compound; symmetry; case; functional; remark; result; measured
Na2ThSb2; P-3m1; -; DD-r²SCANH; -; theoretical band gap 1.53 eV; -
K5H4F; R-3m; +2.4% shear strain between [0001] and [11-20]; SevenNet-0 (machine-learned potential); -; "energy relative to the unstrained cell 0.449 meV/atom; shear stress 0.268 GPa"; -
monoclinic Cl1 O2 Rb1; C2/c; -; PBEsol; -; volume 23.8 Å³ per atom; -
D1a MoNi4; -; -; PBEsol; -; resistivity at 300 K 31.9 μΩ cm; resistivity 48 μΩ cm (298 K)
trigonal Au2 Cd2 Mg1 Y1; P-3m1; biaxial ε_∥ = +0.5%, (0001) plane; LDA+SOC; -; density of states within about 0.2 eV of the Fermi level 0.486 states/eV per atom; -
Ag2B2SSe3; C2; -; TM; -; energy of formation -0.09 eV per atom; -
tetragonal Ca1 Cu1 Zn1; P4/nmm; -; TM; doubtful: it includes the strain energy of another functional's geometry; energy of formation -0.08 eV per atom; -
orthorhombic Mn1 O1; Cmc2_1; -; PBEsol+SOC; -; net moment 0.00 μB per atom; -
Na2AlInH8; Amm2; -; PET-OMat-S (machine-learned potential); -; energy of formation -0.07 eV per atom; -
IrCu3; P63/mmc; -; LDA; -; volume 11.8 Å³ per atom; -
tetragonal Ba3 O5 Se1 Tl2; P4/mmm; -; PBEsol; without LO-TO splitting; top optical phonon 571 cm⁻¹; -
cubic Ru2 Ta1 Zr1; Fm-3m; -; PBEsol; -; energy of formation -0.45 eV per atom; -